DFT results

formula & symmetry & system & theory & remark & volume [Å³/atom] & expt. \\
\hline
MgTi3Fe8 & R3m & - & DFT-PBEsol & doubtful & 12.3 & - \\
rhombohedral HgZn₃S₃Te & #160 & -0.8% (0001) biaxial strain & DFT-PBEsol & - & 22.3 & - \\
orthorhombic CsTlF₂ & #38 & - & PET-MAD-S 1.6 (machine-learned potential) & - & 25.4 & - \\
orthorhombic Mg₂LaNi & #63 & - & DFT-r2SCAN & - & 22.2 & volume = 22.75 Å³/atom (diffraction) \\
monoclinic calcium metaniobate & #12 & - & MACE-MPA-0 (machine-learned potential) & - & 14.4 & CaNb2O6 (Pbcn): volume = 12.41 Å³/atom (diffraction) \\
brannerite-type cadmium metavanadate & #12 & - & PET-MAD-S 1.6 (machine-learned potential) & - & 11.9 & volume = 12.01 Å³/atom (diffraction) \\
orthorhombic Ta₉Cu & #65 & - & DFT-r2SCAN & - & 17.5 & - \\
LuNbSe4 & C2/c & +1% biaxial strain in the (001) plane & PET-OMat-S (machine-learned potential) & - & 24.7 & - \\
tetragonal LiVPt₂ & #123 & - & DFT-PBEsol & - & 13.3 & - \\
Si5Ge4Sn & Imm2 & -1.2% uniaxial strain along [001] & DFT-HSE06 & - & 22.3 & - \\
monoclinic BaPd₂S₄ & #11 & - & MACE-MPA-0 (machine-learned potential) & - & 23.3 & - \\
tetragonal ZrFe₄Al₈ & #139 & at 5 GPa & r2SCAN+rVV10 & - & 13.5 & - \\
Ca3N2 & R-3c & - & r2SCANh & - & 18.2 & - \\
rhombohedral Ba₂BiTaO₆ & #148 & at 6 GPa & DFT-HSE06 & - & 15.1 & - \\
Rb2KAs & P63/mmc & - & DFT-r2SCAN & - & 40.7 & - \\
triclinic C₂₀H₁₆Br₂ & #2 & +0.75% (001) biaxial strain & HSE06+D3 & - & 10.8 & unstrained C20H16Br2 (P-1): volume = 10.60 Å³/atom (133 K, diffraction) \\
hexagonal Ti₃MoCo₃Al & #187 & - & vdW-DF3-opt1 & - & 13.4 & - \\
tetragonal Mg₃Cd₂ZnS₆ & #115 & - & PET-MAD-S 1.6 (machine-learned potential) & - & 23.0 & - \\
monoclinic Sb₃AsSeS₂ & #8 & - & rev-vdW-DF2 & doubtful: two programs disagree under rev-vdW-DF2 & 27.8 & - \\
rock-salt dipotassium disulfide & - & - & optB88-vdW & - & 32.5 & - \\
PbMgSe2 & P4/mmm & - & DFT-PBEsol & - & 22.6 & - \\
In5GaAs3Sb3 & P3m1 & - & DFT-r2SCAN & - & 30.9 & - \\
Ta2Pt2S6TeSe & Cm & - & PET-OMAD-S (machine-learned potential) & - & 19.9 & - \\
rhombohedral CoPdO₃ & #161 & - & DFT-PBEsol & - & 9.7 & - \\